According to r²SCAN, LiLuO2 (C2/c) has a magnetic moment per atom of 0.0 μ_B/atom.
At the r²SCAN level, CeMnC (P42/mmc) shows a largest atom-resolved magnetic moment of 2.85 Bohr magnetons, a μ0M of 0.00 T and a magnitude of the spin polarization at the Fermi level of 0.0 %.
At the HSE level, Ba18Dy7Ga5O36 (Amm2) shows a mass per unit volume of 6.67 g/cc and an energy relative to competing phases of 66 meV per atom.
According to r²SCAN, ScMn2Ni4Si2 (I4/mmm) has a mass per unit volume of 6.38 g/cc, an energy relative to competing phases of 75 meV per atom, a crystal binding energy relative to isolated atoms of 4.81 eV atom⁻¹ and a density of states at the Fermi level of 0.44 per eV per atom.
According to GGA-PBE, CsGaSiS4 (I222) has a magnetic moment per atom of 0.0 μ_B/atom.
At the r²SCAN level, Rb2MgW2O8 (C2/m) shows an atomic volume of 18 Å³/atom.
At the r2SCAN+rVV10 level, DyWO4Cl (C2/m) shows an incompressibility of 82 GPa.
At the r²SCAN level, TiPt (Pnma) shows an atomic volume of 16 Å³/atom. Experimentally, TiPt (Pm-3m) has a volume of 16.26 Å³/atom (diffraction).
At the r²SCAN level, MgAl2SiP4 (Cmc21) shows an atomic volume of 21 Å³/atom.
At the HSE level, LiZnBO3 (Cm) shows an atomic volume of 10 Å³/atom.
At the r2SCAN+rVV10 level, CsScTi2O6 (C2/m) shows a mass per unit volume of 4.13 g/cc, an energy relative to competing phases of -13 meV per atom and a crystal binding energy relative to isolated atoms of 6.55 eV atom⁻¹.
At the r²SCAN level, VMn2Ru4Sn (P4/mmm) shows an incompressibility of 217 GPa.
At the r²SCAN level, FeCoB (Fmmm) shows a largest atom-resolved magnetic moment of 2.40 Bohr magnetons and a magnitude of the spin polarization at the Fermi level of 59 %.
According to r2SCAN+rVV10, KLaTi2O6 (P4/mmm) has a formation energy per atom of -3.4 eV atom⁻¹.
According to HSE, MnFeScO4 (Imma) has a formation energy per atom of -2.5 eV atom⁻¹.
According to r²SCAN, MgNi4Ga3 (Im-3m) has an atomic volume of 12 Å³/atom.
At the a study of an altermagnet's splitting in HSE06 (with r2SCAN's k-mesh correction) level, LiMn2Te2I (Cmc21) shows a mean altermagnetic spin-splitting energy calculated with the HSE06 hybrid functional of 0.022 eV.
According to r2SCAN+rVV10, Ta4CPS (R-3m) has a formation energy per atom of -0.8 eV atom⁻¹.
According to GGA-PBE, LiAgCrO4 (I-4) has a formation energy per atom of -1.6 eV atom⁻¹.
At the r2SCAN+rVV10 level, Cs2LiNbS4 (Fddd) shows a formation energy per atom of -1.5 eV atom⁻¹.
At the r2SCAN+rVV10 level, demicheleite-(Br) (bismuth sulfobromide) shows a mass per unit volume of 6.49 g/cc, an energy relative to competing phases of -41 meV per atom and a crystal binding energy relative to isolated atoms of 3.02 eV atom⁻¹. When it is measured, the density is 6.83 g/cm³ (298 K, X-ray).
According to GGA-PBE, Re2MnB2 (P4/mbm) has an atomic volume of 10 Å³/atom.
At the r2SCAN+rVV10 level, NbO2I (Pnma) shows an incompressibility of 46 GPa.
At the r2SCAN+U level, Na7Mn2Cl8F3 (Cmcm) shows a largest atom-resolved magnetic moment of 4.22 Bohr magnetons, a μ0M of 0.00 T and an energetic preference for ferromagnetism over the lowest-lying alternative ordering of -16 meV per magnetic atom.
At the G0W0@HSE06 level, RbCaAs (P4/nmm) (start: HSE06) shows a min. Eg^dir (G0W0, HSE06 start) of 2.89 eV and a difference between the lowest direct and fundamental band gaps (E_dir − Eg) from G₀W₀ on top of HSE06 of 0.17 eV.
At the r2SCANh level, Hf2SnO6 (Pbcn) shows an atomic volume of 12 Å³/atom.
According to GGA-PBE, GdPtSi (P63/mmc) has a largest atom-resolved magnetic moment of 6.96 Bohr magnetons, a μ0M of 0.00 T, a magnitude of the spin polarization at the Fermi level of 0.0 % and an energetic preference for ferromagnetism over the lowest-lying alternative ordering of -5 meV per magnetic atom.
According to r²SCAN, Ti2SnB2 (P-6m2) has an atomic volume of 13 Å³/atom.
According to r²SCAN, MgSiO2(OH)2 (Pm) has an incompressibility of 153 GPa.
At the r2SCAN+U level, Sr3Co2IrO9 (Cm) shows a formation energy per atom of -2.0 eV atom⁻¹.
According to r²SCAN, CaMnC (P4/nmm) has a mass per unit volume of 3.62 g/cc, an energy relative to competing phases of 51 meV per atom, a crystal binding energy relative to isolated atoms of 4.41 eV atom⁻¹ and a density of states at the Fermi level of 0.24 per eV per atom.
At the r²SCAN level, Ca3YBN4 (C2/m) shows a mass per unit volume of 3.48 g/cc, an energy relative to competing phases of 11 meV per atom and a crystal binding energy relative to isolated atoms of 5.38 eV atom⁻¹.